First-principles data

formula & symmetry & system & observed & functional & remark & result \\
\hline
La2MgTiO6 & P21/c & - & - & HSE06 hybrid DFT & - & theoretical band gap 5.0 eV \\
TbCoC$_{2}$ & Amm2, #38 & - & - & r2SCAN meta-GGA & 4f moments left out & net spin moment 0.0 Bohr magnetons per atom \\
Hf$_{2}$Zn$_{3}$Al & Pmm2, #25 & - & - & r2SCAN meta-GGA & - & bulk modulus 124 GPa \\
P$_{4}$O$_{7}$S & P$\bar{1}$, #2 & - & - & r2SCAN+rVV10 & - & STH level depth 1.90 eV; self-trapping energy E$_{ST}$ of a hole 0.636 eV \\
ZrPd2Cu & I4/mmm & - & - & r2SCAN meta-GGA & - & bulk modulus 172 GPa \\
Heusler Co$_{2}$NbSn & - & - & volume 14.56 Å³/atom (diffraction) & r2SCAN meta-GGA & - & cell volume per atom 15 Å³ per atom \\
Sr7Cu8TiO16 & I4/mmm & - & - & r2SCAN+U & - & cell volume per atom 13 Å³ per atom \\
Pd$_{2}$MnAl & I4/mmm, #139 & neutral Al vacancy & - & DFT (PBEsol) & - & net magnetic moment of the vacancy supercell relative to the pristine supercell 0.00 Bohr magnetons \\
TlMo$_{3}$Se$_{3}$ & P6$_{3}$/m, #176 & - & - & r2SCAN meta-GGA & - & cell volume per atom 23 Å³ per atom \\
LiTa$_{5}$Ru$_{6}$ & Immm, #71 & (112)-oriented surface & - & r2SCAN meta-GGA & - & WF 4.1 eV \\
NaCrW$_{2}$O$_{8}$ & P2/c, #13 & - & - & r2SCAN+U & - & cell volume per atom 12 Å³ per atom \\
keithconnite (Pd$_{20}$Te$_{7}$) & - & (11$\bar{2}$3)-oriented surface & - & r2SCAN+rVV10 & - & surface energy σ 1.2 J/m^2 \\